r2SCAN run on OsMgSc2 (P4/mmm, tetragonal) finished: ΔHf = -0.4 eV per atom
r2SCAN run on Cd4Al6O12Te (I-43m) finished: ΔHf = -2.5 eV per atom
r2SCAN run on HfScN2 (P4/mmm, tetragonal) finished: ΔHf = -2.1 eV per atom
r2SCAN run on ScRu2Si2 (Pbcm) finished: ΔHf = -0.9 eV per atom
r2SCAN run on PbS (Cmcm) finished: ΔHf = -0.6 eV per atom [experiment: PbS (Fm-3m): formation enthalpy -100.4 kJ/mol (298 K)]
r2SCAN run on rock-salt BaS (Fm-3m, cubic) finished: ΔHf = -2.4 eV per atom [experiment: formation enthalpy -460.2 kJ/mol, or -2.385 eV/atom (298.15 K)]
r2SCAN+D4 run on NOBrF6 (P1, triclinic) finished: ΔHf = -0.8 eV per atom
r2SCAN run on BaSn2P2 (R-3m) finished: ΔHf = -0.6 eV per atom
r2SCAN run on Ti2MgCaN4 (R-3m, rhombohedral) finished: ΔHf = -1.6 eV per atom
r2SCAN run on cubic TiS2 (Fd-3m) finished: ΔHf = -1.5 eV per atom [experiment: TiS2 (hexagonal, P-3m1): formation enthalpy -407.1 kJ/mol (298 K)]
r2SCAN run on Sn2Li5Na (R3m, rhombohedral) finished: ΔHf = -0.3 eV per atom
r2SCAN run on BaTa2O11As2 (R32, rhombohedral) finished: ΔHf = -2.5 eV per atom
r2SCAN+rVV10 run on AlAgS2 (R3m, rhombohedral) finished: ΔHf = -0.8 eV per atom
r2SCAN run on Ba3HfSb2O9 (Cm), no spin finished: ΔHf = -2.7 eV per atom
r2SCAN run on OsTeS (Pmn21, orthorhombic) finished: ΔHf = -0.2 eV per atom
r2SCAN+rVV10 run on SnNa2F6 (P42/mnm, tetragonal) finished: ΔHf = -3.0 eV per atom
PBEsol run on BaAg2SnGe (I4mm) finished: ΔHf = -0.4 eV per atom
r2SCAN run on O3-type NaCrS2 (R-3m) finished: ΔHf = -1.3 eV per atom
r2SCAN+rVV10 run on Ag4TlTe4 (C2/m, monoclinic) finished: ΔHf = -0.1 eV per atom
r2SCAN run on Ag2Ra (P6/mmm, hexagonal) finished: ΔHf = -0.2 eV per atom
r2SCAN+rVV10 run on Pb2PoTe (R-3m, rhombohedral) finished: ΔHf = -0.4 eV per atom
r2SCAN+rVV10 run on Li2BC (P-6m2) finished: ΔHf = -0.3 eV per atom
r2SCAN run on Cr3Ti3BP2 (P-62m, hexagonal) finished: ΔHf = -0.8 eV per atom
r2SCAN run on NbYGe (P4/nmm, tetragonal) finished: ΔHf = -0.8 eV per atom
r2SCAN+rVV10 run on Hg3Mg3Li2 (P63/mcm, hexagonal) finished: ΔHf = -0.3 eV per atom
rev-vdW-DF2 run on 1T-Sc2CCl2 (P-3m1) finished: ΔHf = -1.7 eV per atom
r2SCAN run on ZnPdLiGe (F-43m, cubic) finished: ΔHf = -0.3 eV per atom
r2SCAN+rVV10 run on TlAgSe (Pnma) finished: ΔHf = -0.3 eV per atom [experiment: formation enthalpy -74.3 kJ/mol (298 K, EMF)]
r2SCAN run on PbAg4SI4 (P3m1, trigonal) finished: ΔHf = -0.3 eV per atom
r2SCAN run on Pt2Lu (Fd-3m, cubic) finished: ΔHf = -1.1 eV per atom
HSE06 run on BaSrO2 (I41/amd) finished: ΔHf = -2.6 eV per atom
r2SCAN run on LaAsS (Pnma, orthorhombic) finished: ΔHf = -1.9 eV per atom